When NiAs-type magnesium sulfide is calculated with DFT (r2SCAN) (remark: without LO-TO splitting), the top zone-centre optical mode is 416 cm⁻¹. In the lab, MgS (Fm-3m) shows a highest zone-centre phonon of 240 cm⁻¹ (infrared spectroscopy). We ran DFT (LDA) on monoclinic As1 Bi1 Te1 (#12) (P = 1 GPa) (remark: without LO-TO splitting) and found that its top zone-centre optical mode is 207 cm⁻¹. We ran TASK on trigonal Cd2 Mg1 S1 Se2 (#156) and found that its hole effective mass (harmonic mean over directions) is 0.607 m_e. We ran r2SCAN+D3(BJ) on monoclinic Na$_2$SnO$_3$ (sodium stannate) (#15) and found that its formation energy per atom is -1.9 eV/atom. When Na2SnO3 (phase not stated) is measured, the formation enthalpy is -276 kcal/mol, or -1.99 eV/atom (298 K). When trigonal C1 Si1 Sn6 (#156) (+1.5% isotropic strain within the (0001) plane) is calculated with DFT-PBEsol, the lowest zone-center optical phonon frequency (negative if imaginary) is 24.26 cm⁻¹. When monoclinic Cd3 Se4 Te1 Zn2 (#8) (P = 2 GPa) is calculated with DFT-PBEsol, the lowest zone-center optical phonon frequency (negative if imaginary) is 33.24 cm⁻¹. We ran DFT (r2SCAN) on InN (indium nitride) (sheared by +3% between the [1$\bar{1}$00] and [0001] axes) and found that its elastic strain energy is 2.207 meV/atom and its σ$_{shear}$ is 1.512 GPa. When MgVO3 (Cmcm) (-3% uniaxial strain along [001]) is calculated with DFT (r2SCAN), the lowest zone-center optical phonon frequency (negative if imaginary) is 95.57 cm⁻¹. When SrCuGa2Sn (Imm2) (on the lattice of SrAuGa2Sn) is calculated with hybrid DFT (HSE06), the DOS within ~0.2 eV of E$_F$ is 0.321 states/eV per atom. We ran DFT-PBEsol on tetragonal Al4 Pb1 (#87) and found that its mean atomic volume is 20 Å³ per atom. When orthorhombic BaS$_3$ (barium trisulfide) (#41) is calculated with DFT (r2SCAN), the lowest zone-center optical phonon frequency (negative if imaginary) is 44.15 cm⁻¹. We ran DFT-PBEsol on Nb2Mo3N5 (P-6m2) (on the lattice of W2Mo3N5) and found that its DOS within ~0.2 eV of E$_F$ is 0.365 states/eV per atom.